GaBNAs [R3m]; DFT-PBE (remark: doubtful: it includes the strain energy of another functional's geometry); formation energy -0.23 eV per atom
InAlN2 [P3m1]; DFT-PBEsol; calculated band gap 0.93 eV [measured: Al0.5In0.5N (alloy, wurtzite, P63mc): optical gap = 2.56 eV (film, sputtered on sapphire, degenerate n-type 10^20-10^21 cm-3, Burstein-Moss shifted)]
Sc2V2GeSi [P4mm], [100] axis strained uniaxially by +1%; DFT-PBE; density of states within about 0.2 eV of the Fermi level 0.890 states/eV per atom; spin polarisation near the Fermi level 4.97 %; largest spin moment on one atom 0.172 μB; energy relative to the unstrained cell -0.058 meV/atom; uniaxial stress, positive in tension -0.285 GPa
c-boron nitride, ε_biax = +3% in the (111) plane; DFT-PBEsol; lattice constant a 3.674 Å; density 3.326 g/cm³; mean distance to the nearest neighbour 1.557 Å; shortest distance from N to its first shell of neighbours 1.557 Å; longest distance from N to its first shell of neighbours 1.602 Å; strain normal to the (111) plane -0.477 % [measured: unstrained BN (cubic (β), F-43m): density = 3480 kg/m³; unstrained BN (zincblende, F-43m): a = 3.616 Å (X-ray powder diffraction)]
Pt3Cd3Ge2 [Pmm2]; rSCAN (remark: doubtful: it includes the strain energy of another functional's geometry); formation energy -0.10 eV per atom
Bi2RuAlO6 [I4/m]; MACE-MPA-0 (machine-learned potential); lowest optical phonon at the zone centre (negative if imaginary) -162.3 cm⁻¹
HfZr3O8 [Cmmm]; DFT-PBEsol; volume 10.7 Å³ per atom
TaCo2 [Fd-3m]; revTPSS; volume 12.2 Å³ per atom [measured: volume = 12.59 Å³/atom (diffraction)]
Pd2InSb [P4/mmm]; DFT-PBEsol; density 10.34 g/cm³; mean distance to the nearest neighbour 2.863 Å; lattice constant a 4.620 Å; lattice constant c 3.381 Å; mean distance from the Pd site to its 12 nearest neighbours 2.997 Å
HfZrO4 (HZO) [P-4m2], ε_biax = +0.75% in the (001) plane; HSE06@PBE; calculated smallest direct gap 6.282 eV
osbornite (titanium mononitride), under uniaxial strain of +1% in the [001] direction, other dimensions fixed; PET-OMat-S (machine-learned potential); energy relative to the unstrained cell 1.511 meV/atom; uniaxial stress, positive in tension 4.946 GPa
RuIrGeSi [P4mm], ε_biax = -0.5% in the (001) plane; DFT-PBE; volume 13.8 Å³ per atom
CuAuSn [I4/mmm]; PET-OMat-S (machine-learned potential); formation energy -0.11 eV per atom
TaSi3C4 [P3m1]; DFT-PBEsol; density 5.761 g/cm³; mean distance to the nearest neighbour 1.916 Å; lattice constant a 3.145 Å; lattice constant c 10.54 Å; mean distance from the Ta site to its 4 nearest neighbours 2.061 Å
Ge2Si [P3m1]; GFN1-xTB (tight binding); volume 23.5 Å³ per atom
trigonal tellurium [P3121]; DFT-PBE; elastic constant C33 65.53 GPa; elastic constant C44 30.39 GPa; Poisson's ratio (Hill average) 0.213; longitudinal speed of sound in a polycrystal 2.624 km/s; transverse speed of sound in a polycrystal 1.584 km/s; elastic Debye temperature 160.0 K [measured: C33 = 71.7 GPa (trigonal, single crystal, 298 K), C44 = 31 GPa, Poisson's ratio = 0.33 (hexagonal), longitudinal speed of sound = 2610 m/s (hexagonal, 293 K), transverse speed of sound = 1.41 km/s (polycrystal, 98% dense, ultrasonic pulse-echo), Debye temperature = 153 K (low-temperature value)]
Cs2MnFeS4 [Imm2], -3% biaxial strain in (001), no Poisson relaxation; DFT-PBE (remark: not the ground state); net magnetic moment 0.53 μB per atom
Sc3Al2InN6 [P-1], P-1 order with 43% unlike pairs; WC (remark: doubtful: it includes the strain energy of another functional's geometry); formation energy -1.34 eV per atom
cubic perovskite PTO, Pm-3m starting model; DFT-PBE; energy relative to the P4mm structure 41.07 meV/atom
K2AgSbBr6 [Fm-3m], under an applied pressure of 2 GPa; DFT-r2SCAN; lattice constant a 10.89 Å; density 4.049 g/cm³; mean distance to the nearest neighbour 2.937 Å; shortest distance from Ag to its first shell of neighbours 2.704 Å; longest distance from Ag to its first shell of neighbours 2.704 Å; change in volume -6.284 %
LaAgV2O6 [P4/mmm], under an applied pressure of 4 GPa; DFT-PBE; density of states within about 0.2 eV of the Fermi level 0.267 states/eV per atom; largest spin moment on one atom 0.740 μB
B1 lanthanum antimonide, ε_biax = +1% in the (001) plane; vdW-DF2; volume 38.9 Å³ per atom [measured: unstrained LaSb (Fm-3m): volume = 33.93 Å³/atom (diffraction)]
NaFeO2 [C2/m], +0.5% biaxial strain in the (100) plane; LDA+U; largest spin moment on one atom 4.147 μB [measured: unstrained NaFeO2 (β, Pna21): ordered moment = 4.2 μB (for Fe, 290 K)]
YSc4N5 [C2/m], ε_biax = -4.5% in the (010) plane; PET-OMAD-S (machine-learned potential); volume 11.0 Å³ per atom